Simulation summary

Task: estimate the PBE+D3(BJ) result for W2MoReSe8 (P3m1) (-0.75% biaxial strain in the (10-10) plane).
Answer: lattice constant c 25.19 Å, density 9.172 g/cm³, mean distance to the nearest neighbour 2.524 Å, shortest distance from Re to its first shell of neighbours 2.518 Å, longest distance from Re to its first shell of neighbours 2.528 Å and strain normal to the (10-10) plane 0.197 %

Task: estimate the MACE-MPA-0 (machine-learned potential) result for Ni3Fe3Sn2 (P-6m2) (remark: without LO-TO splitting).
Answer: highest zone-center phonon frequency 219 cm⁻¹

Task: estimate the SevenNet-0 (machine-learned potential) result for Cu2SSe (P-6m2) (at 3 GPa).
Answer: volume 18 Å³ per atom

Task: estimate the GFN1-xTB (tight binding) result for ordered Si0.5Ge0.5 (Pmma) (remark: without LO-TO splitting).
Answer: highest zone-center phonon frequency 433 cm⁻¹
Measurements on Si0.5Ge0.5 (diamond-type random alloy, Fd-3m) find a highest zone-centre phonon of 490 cm⁻¹ (film, 300 K, Raman scattering).

Task: estimate the SevenNet-l3i5 (machine-learned potential) result for In2PSb (P-4m2).
Answer: elastic constant C44 24.11 GPa, Poisson's ratio (Hill average) 0.302, Vickers hardness (empirical estimate) 3.056 GPa, longitudinal speed of sound in a polycrystal 3.754 km/s, transverse speed of sound in a polycrystal 2.000 km/s and elastic Debye temperature 210.9 K

Task: estimate the DFT-PBEsol result for ordered Zr0.25Ti0.75O2 (Pm) (ε_[100] = -1%, uniaxial).
Answer: lattice constant a 5.976 Å, lattice constant b 3.778 Å, lattice constant c 9.244 Å, density 2.887 g/cm³, mean distance to the nearest neighbour 1.854 Å and shortest distance from Zr to its first shell of neighbours 1.928 Å

Q: What does PET-MAD-S 1.6 (machine-learned potential) give for B6AlP7 (R3m)?
A: The formation energy is -0.4 eV per atom.

Q: What does r2SCAN+D3(BJ)-ATM give for ordered ZnS0.375Se0.375Te0.25 (P3m1)?
A: The volume is 23 Å³ per atom.

Q: What does AM05 give for Al2ScN3 (P3m1) (uniaxial [1-100] strain of +4.5%, laterally clamped)?
A: The mean electron effective mass is 0.83 electron masses.

Q: What does DFT-PBEsol give for Ge5Si (Imm2) ((001)-plane biaxial strain: +0.75%)?
A: The volume is 22 Å³ per atom.

Task: estimate the DFT-PBEsol result for ordered In0.25Al0.75P (P3m1) ((11-20)-plane biaxial strain: +2%).
Answer: hole mass (harmonic mean over directions) 0.332 m_e

Task: estimate the PET-OMat-S (machine-learned potential) result for a two-dimensional structure of CdI2 (strained +1.5% along both in-plane axes).
Answer: energy relative to the unstrained cell 2.271 meV/atom and mean in-plane stress, positive in tension 0.433 N/m

Task: estimate the DFT-PBE result for KVS2 (R3m).
Answer: density of states within about 0.2 eV of the Fermi level 1.049 states/eV per atom, mean Fermi velocity 0.750 10⁵ m/s, spin polarisation near the Fermi level 100 % and largest spin moment on one atom 1.851 μB

Task: estimate the PBE+D3(BJ) result for Ca2PI (R-3m) (ε_[11-20] = +2.4%, uniaxial).
Answer: computed smallest direct gap 1.804 eV

Task: estimate the DFT-PBEsol result for TiTaSi2 (P-6m2).
Answer: volume 15 Å³ per atom

Q: What does DFT-HSE06 give for ordered ZnS0.5Se0.5 (Ima2) (remark: doubtful: it includes the strain energy of another functional's geometry)?
A: The energy relative to the R3m order is -1.296 meV/atom.